| crystal | space group | system | method | remark | result | observed |
|---|---|---|---|---|---|---|
| Sr2Au2PAs | P-6m2 | - | PBEsol+D3 | without LO-TO splitting | maximum zone-center phonon frequency (no LO-TO splitting) 215 cm⁻¹ | - |
| α-SnSe | Pnma | +2.25% shear strain between [010] and [001] | r2SCAN+rVV10 | - | mean distance to the closest neighbouring atom 2.756 Å; minimum first-shell distance around Sn 2.756 Å; maximum distance from Sn to its first-shell neighbors 2.780 Å | - |
| Zr6NiBi2 | P-62m | - | PBEsol | - | E_f -0.43 eV per atom | - |
| Mn2HfTeO8 | Cmmm | - | HSE06 | - | computed bandgap 0.00 eV | - |
| CoPt5Si3 | I-4m2 | - | PBEsol | without LO-TO splitting | maximum zone-center phonon frequency (no LO-TO splitting) 427 cm⁻¹ | - |
| Hf2ZrGeO8 | C2/m | - | CAM-B3LYP | - | computed bandgap 7.23 eV | - |
| Zn4S2SeTe | P3m1 | - | PBEsol | - | effective mass of electrons 0.11 m_e | - |
| W2Nb2C3 | C2/m | - | PBEsol+DMFT | - | highest long-lived on-site d-electron moment in the paramagnetic (PM) phase 0.030 μ_B; maximum instantaneous local moment of a d shell 1.677 μ_B; quasi-particle mass in units of the bare band mass 1.036 | - |
| CoNiCu | I4mm | - | rMGGAC | doubtful: the run may have ended in a false, metastable or unconverged electronic or spin state | magnetic moment per atom 0.82 μB per atom | - |
| MnTe | P63/mmc | +2% biaxial strain in the (0001) plane, other dimensions held | HSE06 | - | magnetic moment per atom 0.00 μB per atom | - |
| CdAl2O4 | P-42m | - | TM | doubtful | direction-averaged hole mass mh (harmonic mean) 3.654 m_e | - |
| SrBi2O6 | P-31m | - | PBEsol | - | atomic volume 16.0 Å3/atom | volume = 15.77 Å³/atom (diffraction) |